Calculated properties

Calculations on Ti₃Nb₂CN₄ (space group R3m) (+1% uniaxial strain along [0001]) with DFT-PBEsol yield a near-Fermi-level density of states (DOS, window half-width ≈ 0.2 eV) of 0.354 states/eV per atom, a strain energy per atom of 1.105 meV atom⁻¹ and a uniaxial normal stress (compression negative) of 3.820 GPa.
Calculations on Ru₂CoCu (space group Pmm2) with PET-OMat-S (machine-learned potential) yield an atomic volume of 12.7 Å^3/atom.
With GFN1-xTB (tight binding), we obtain for Si₃CGe₂ (space group P3m1) (+2.25% biaxial strain in the (0001) plane, other dimensions held) a near-Fermi-level density of states (DOS, window half-width ≈ 0.2 eV) of 0.050 states/eV per atom, a strain energy per atom of 11.22 meV atom⁻¹ and a half-trace of the in-plane stress tensor (compression negative) of 4.584 GPa.
With PET-OMAD-S (machine-learned potential), we obtain for gamma-CuTi-type ZrAg (-1% biaxial strain in the (100) plane) an atomic volume of 19.3 Å^3/atom. In the lab, unstrained ZrAg (P4/nmm) shows a volume of 19.85 Å³/atom (diffraction).
Calculations on NaLiBi₂O₆ (space group R3) (on the lattice of NaLiNb2O6) with DFT-PBEsol yield a calculated E_g of 1.00 eV.
Calculations on La₂TiBiO₆ (space group R3) (at 2 GPa) with PBE+U yield a maximum local spin moment of 0.426 Bohr magnetons.
Calculations on CoSi (space group P63/mmc) (started as NiAs type) with DFT-PBEsol yield an E_f of -0.44 eV/atom. Measurements on CoSi (P213) find a formation enthalpy of -0.497 eV/atom (298 K).
With DFT-PBE, we obtain for vanadium nitride (space group P6₃/mmc) a near-Fermi-level density of states (DOS, window half-width ≈ 0.4 eV) of 0.491 states/eV per atom.
With DFT-PBE, we obtain for orthorhombic TiNiSi (-3% uniaxial strain along [010]) a maximum first-shell bond length around silicon of 2.616 Å and an average lateral strain of 1.010 %.
Calculations on Ta₃Ga₂ (space group P4/mbm) with DFT-PBE yield a near-Fermi-level density of states (DOS, window half-width ≈ 0.2 eV) of 0.327 states/eV per atom.
Calculations on Dy₂MnSi₄ (space group Cmcm) with DFT-PBE yield an a of 3.828 Å, a b lattice parameter of 36.53 Å and a c of 3.785 Å.
With DFT-PBE, we obtain for ordered Sn₀.₅Ge₀.₅Te (space group Imma) an atomic volume of 29.9 Å^3/atom.
Calculations on BiScAl₂O₆ (space group P2₁/c) with SevenNet-0+D3(BJ) (machine-learned potential) yield a lowest zone-centre optic mode frequency (negative when imaginary) of -67.08 1/cm.
With DFT (LDA), we obtain for ordered Ga₁.₅Al₀.₅O₃ (space group Cm) (-2% uniaxial strain along [010]) a m_e* of 0.28 m_e.
With DFT-PBEsol, we obtain for Ca₄ScNbSe₈ (space group C2/m) an atomic volume of 26.3 Å^3/atom.
With DFT-PBEsol, we obtain for HgPb₂Sn (space group Cm) (at 1.5 GPa) a density of states at the Fermi level of 0.487 states/eV per atom and an average v_F of 10.58 10⁵ m/s.
Calculations on CuTlO2 (space group R-3m) (at 6 GPa) with optB88-vdW (remark: doubtful) yield an atomic volume of 13.5 Å^3/atom.
With rev-vdW-DF2, we obtain for a two-dimensional (2D) nanosheet of Hf₃S₅Se (+1.5% biaxial strain in its plane) a m_h* (harmonic average over directions) of 0.260 m_e, a strain energy per atom of 5.106 meV atom⁻¹ and an avg. in-plane σ_2D (tension > 0) of 1.381 N/m.
With DFT-PBEsol, we obtain for ScAl₂B₅N₈ (space group Cm) an atomic volume of 7.9 Å^3/atom.
Calculations on Mo₂RuIrO₈ (space group Cmmm) with SevenNet-0 (machine-learned potential) (remark: doubtful: it relaxed to a cell whose proportions differ from the given one's by over 8%) yield a lowest zone-centre optic mode frequency (negative when imaginary) of 110.6 1/cm.
With DFT-PBEsol, we obtain for TiGaSb (space group Fdd2) (+0.8% biaxial strain in the (010) plane) a maximum first-shell bond length around titanium of 3.470 Å and a strain perpendicular to the (010) plane of -0.361 %.
Calculations on a sheet of VSe2 (on the lattice of NbSe2) with DFT-PBE yield a net magnetization of 0.34 μ_B/atom.
With MACE-MPA-0 (machine-learned potential), we obtain for LiSbS2 (space group P3m1) (remark: without LO-TO splitting) a highest Γ-point phonon frequency of 326 1/cm.
With TPSS, we obtain for HfWO4 (space group P21) a calculated smallest valence-to-conduction band gap at the same k-point of 0.286 eV.